Calculated properties

1. D022 NbPd3 in I4/mmm: DFT-r2SCAN calculated bandgap energy 0.0 eV
2. LiAg2HS2 in R3m: DFT-PBE net magnetic moment μ 0.0 μB/atom
3. trigonal NaSrAu₂Sb₂ in P3̄m1: r2SCAN+rVV10 formation energy -0.7 eV per atom
4. monoclinic PbCN₂ in P2₁/m: r2SCAN+rVV10 net magnetic moment μ 0.0 μB/atom
5. rhombohedral Al₂WO₆ in R3: r2SCAN+rVV10 mass density 6.07 g cm⁻³, energy of cohesion 6.46 eV per atom
6. cubic NaLa₃SnSe₃ in Pm3̄m: r2SCAN+rVV10 net magnetic moment μ 0.0 μB/atom
7. monoclinic LiF₂ in C2/m: r2SCAN+rVV10 (remark: without LO-TO splitting) ω_max(Γ) 819 cm^-1
8. Ag2PbBr4 in Cmmm: DFT-r2SCAN formation energy -0.7 eV per atom
9. Mg₂Ni₃Si Laves phase: DFT-r2SCAN formation energy -0.4 eV per atom
10. rhombohedral PbTiO₃ in R3m: a calculation of effective masses (r2SCAN on HSE06's structure, without spin-orbit coupling) average hole effective mass (r2SCAN) 0.61 m₀, conduction-band density of states effective mass 5.15 m₀, lightest principal electron mass 2.00 m₀, effective electron mass mn* in the direction of largest mass 2.28 m₀, splitting between the lowest and next conduction bands at the conduction band minimum 0.18 eV, hole density-of-states effective mass 1.54 m₀
11. Li2CeBr2Cl4 in C2/m: the Hubbard-I limit (on PBEsol, with multiplets scaled to measurement) Hubbard-I f-ion valence 3, VB → f electron transfer energy in the Hubbard-I limit 6.2 eV
12. Ca2RuH6 in Fm-3m: r2SCAN, averaged at 300 K average hole effective mass 12.13 m₀
13. K4BeP2 in R-3m: G₀W₀@r2SCAN lowest direct Eg^QP (G0W0 from r2SCAN) 2.53 eV, direct QP gap minus fundamental QP gap (G_0W_0 from r2SCAN) 0.03 eV
14. Li5H in R-3m: DFT-r2SCAN net magnetic moment μ 0.0 μB/atom
15. tetragonal CaCuZnSi₂ in I4̄m2: r2SCAN+rVV10, from the Fermi surface mean plasma frequency 4.96 eV
16. tetragonal CsAuI₃ perovskite: r2SCAN+rVV10 net magnetic moment μ 0.0 μB/atom
17. tetragonal Li₃SbS₄ in I4̄2m, temperature: 300, doping: 19: a constant relaxation time in r2SCAN Seebeck coefficient at 300 K and an electron concentration of 10¹⁹ cm⁻³ in the constant relaxation time approximation -383 μV/K, Seebeck coefficient at 300 K and a hole concentration of 10¹⁹ cm⁻³ in the constant relaxation time approximation 561 μV/K
18. LuYAl2O6 in Pmc21: DFT-r2SCAN high-frequency dielectric constant ε∞ (r2SCAN) 3.83
19. rhombohedral SiTe in R3m, spin-paired calculation: r2SCAN+rVV10 volume 25 Å³ per atom
20. hexagonal BaPt in P6₃/mmc: DFT-PBEsol resistivity ρ at 300 K 30 μΩ·cm
21. ilmenite-type NiTiO₃: r2SCAN+U calculated direct gap Eg^dir 3.27 eV
22. tetragonal Cs₂PbI₂Br₂ in I4/mmm: r2SCAN+rVV10 effective mass of electrons 0.33 m₀
23. BaMn2P2 in I4/mmm: r2SCAN+rVV10 formation energy -1.1 eV per atom
24. M'-LuTaO₄ in P2/c, spin-paired calculation: DFT-r2SCAN formation energy -3.5 eV per atom
25. Ba2ScF7 in Immm: DFT-HSE06 calculated direct gap Eg^dir 7.53 eV
26. Hf2N2S in P-3m1: r2SCAN, of the electrons alone, at long wavelengths birefringence 0.017, index of refraction 2.817
27. tetragonal BaAl₂F₈ in I4̄2m: DFT-r2SCAN formation energy -4.0 eV per atom
28. tetragonal LiGaO₂ in P4̄m2: r2SCAN+rVV10 net magnetic moment μ 0.0 μB/atom
29. hexagonal CuRhO₂ in P6₃/mmc, temperature: 300: Boltzmann equation in PBEsol average phonon thermal conductivity at 300 K from Boltzmann transport with the PBEsol functional 69.56 W/(m·K), smallest eigenvalue of κ_lat (PBEsol, phonon BTE, T = 300 K) 69.48 W/(m·K), ratio of κph in the most conductive direction to that in the least conductive (300 K, Boltzmann equation, PBEsol) 1.00, PBEsol-BTE average phonon linewidth normalized by frequency at 300 K 0.4 %, relative contribution of phonon coherences to the lattice thermal conductivity at 300 K (BTE, PBEsol) 0.0 %
30. rhombohedral MoB₃ in R3̄m: DFT-r2SCAN formation energy -0.3 eV per atom
31. triclinic Sb₃AsO₂S₄ in P1̄: DD-r2SCANH with spin-orbit coupling difference between the lowest direct and fundamental band gaps (E_dir − Eg) in DD-r2SCANH 0.00 eV
32. LaTaO4 in Cmc21: a calculation of effective masses (r2SCAN on HSE06's structure, without spin-orbit coupling) average hole effective mass 3.59 m₀, conduction-band density of states effective mass 3.35 m₀, lightest principal electron mass 0.89 m₀, effective electron mass mn* in the direction of largest mass 2.87 m₀, splitting between the lowest and next conduction bands at the conduction band minimum 0.14 eV, hole density-of-states effective mass 10.14 m₀